Simulation summary

With WC, we obtain for triclinic CdMgSeS (P1) an energy of mixing from MgCdS2 and MgCdSe2 in the P1 structure of -2.378 meV/atom.
With HSE06, we obtain for orthorhombic GaNi₄Y (Cmmm) an energy of formation of -0.5 eV per atom.
Experiment gives ZnSiO3 (C2/c) at ambient pressure a volume of 11.05 Å³/atom (diffraction). With rigid-ion Morse (force field), we obtain for ilmenite-type ZnSiO3 (R-3) (at 2.5 GPa) a volume of 9 Å³ per atom.
Calculations on trigonal Ti₃WN₄ (P3m1) with PBEsol yield an energy of formation of -1.1 eV per atom.
With GW (G₀W₀@PBEsol), we obtain for CdHgZn2Te4 (P-42m) a calculated band gap of 1.0 eV.
With SevenNet-0 (machine-learned potential), we obtain for tetragonal TiCdBaSe₄ (P4/nbm) a bulk modulus of 19 GPa.
In the lab, SnO2 (P42/mnm) at ambient pressure shows a band gap of 3.6 eV (bulk). Calculations on orthorhombic tin(IV) oxide (Ibam) (at 6 GPa) with HSE06+D3 yield a calculated smallest direct gap of 2.435 eV.
Calculations on hexagonal AuCuBa₂ (P6₃/mmc) (-0.75% uniaxial strain along [1-100]) with r²SCAN yield a lattice constant a of 4.596 Å, a density of 5.818 g/cm³, a mean distance to the nearest neighbour of 3.003 Å, a shortest distance from Au to its first shell of neighbours of 2.654 Å, a longest distance from Au to its first shell of neighbours of 2.664 Å and a mean transverse strain of 0.218 %.
Calculations on orthorhombic Al₄Ni₃Cu (Cmmm) with PBEsol yield a resistivity at 300 K of 6 μΩ cm.
With PET-OMat-S (machine-learned potential), we obtain for Pt9AlGa2 (P-3m1) a transverse speed of sound in a polycrystal of 2.037 km/s and an elastic Debye temperature of 275.1 K.
With r2SCAN+D3(BJ), we obtain for trigonal Bi₄As₂Se₃ (P-3m1) a volume of 28 Å³ per atom.
With HSE06, we obtain for SrO2 (Cmcm) (-2% uniaxial strain along [100]) a calculated smallest direct gap of 4.810 eV.
With HSE06, we obtain for SnPbCl2I2 (P-1) a calculated smallest direct gap of 3.043 eV.
With mBJ, we obtain for rhombohedral WRb₃O₃F₃ (R3) (remark: doubtful) a mean electron mass of 6.59 electron masses.
Calculations on rhombohedral BiLa₆AsO₁₂ (R-3) with PBEsol+D3 (remark: doubtful: it includes the strain energy of another functional's geometry) yield an energy of formation of -2.9 eV per atom.
With HSE06, we obtain for monoclinic Al₂Au₂SSe₃ (C2) a calculated band gap of 2.7 eV.
Calculations on TeAsCl (P63mc) (-2.4% uniaxial strain along [1-100]) with PET-MAD-S 1.6+D3(BJ) (machine-learned potential) yield a volume of 26 Å³ per atom.
With PBEsol, we obtain for cubic Al₈Au₃Ni (Pm-3m) a volume of 17 Å³ per atom.
Calculations on hexagonal Ag₃Ti (P6₃/mmc) with PBEsol yield a volume of 17 Å³ per atom.
With PET-MAD-S 1.6+D3(BJ) (machine-learned potential), we obtain for CdI2-type hafnium(IV) selenide a mean lattice thermal conductivity at 300 K of 5.881 W/(m K), a lattice thermal conductivity across the c axis at 300 K of 8.001 W/(m K), a lattice thermal conductivity along the c axis at 300 K of 1.642 W/(m K) and a mean lattice thermal conductivity at 300 K with a single isotope of each element of 5.934 W/(m K).
With rSCAN, we obtain for tetragonal GaCd₂CuTe₄ (I-42m) (remark: doubtful: it includes the strain energy of another functional's geometry) an energy of formation of -0.4 eV per atom.
Calculations on tetragonal Mo₂YLaB₂N₂ (P4mm) with LDA yield an energy of formation of -1.0 eV per atom.
With HSE06, we obtain for rhombohedral Ba₂GeAl (R3m) a calculated band gap of 0.0 eV.
With HSE06, we obtain for orthorhombic Zn₂Cd₂STeSe₂ (Amm2) a mean distance from Se to its 4 nearest neighbours of 2.580 Å.